Computed values

When Zr2N [P42/mnm] is calculated with r2SCAN, the volume is 16.1 Å³/atom. When titanium tin carbide MAX phase [P63/mmc] is calculated with r2SCAN, the volume is 14.9 Å³/atom. When Er2CuSe2O14Te2 [P-1] is calculated with r2SCAN+U, the volume is 13.7 Å³/atom. When Co2CaGe2 [I4/mmm] is calculated with r2SCAN, the volume is 16.0 Å³/atom. We ran r2SCAN+rVV10 on In4Ge3O12 [P-1] and found that its volume is 11.2 Å³/atom. We ran r2SCAN on YPt5Ga2 [I4/mmm] and found that its volume is 16.0 Å³/atom. When Mg2SrN2 [P-3m1] is calculated with r2SCAN, the volume is 14.3 Å³/atom. We ran r2SCAN+rVV10 on Bi4In3Tl [P-43m] (spin polarization neglected) and found that its volume is 32.7 Å³/atom. We ran r2SCAN on NbNaO2 [P63/mmc] and found that its volume is 10.9 Å³/atom. In the lab, NbNaO2 (P63/mmc) shows a volume of 11.01 Å³/atom (diffraction). When Al5Mn6Ti [Immm] is calculated with r2SCAN, the volume is 12.9 Å³/atom. When Co5BaAs3 [Cmcm] is calculated with r2SCAN, the volume is 15.8 Å³/atom. When GaCo2Ge [Fm-3m] is calculated with r2SCAN, the volume is 11.8 Å³/atom.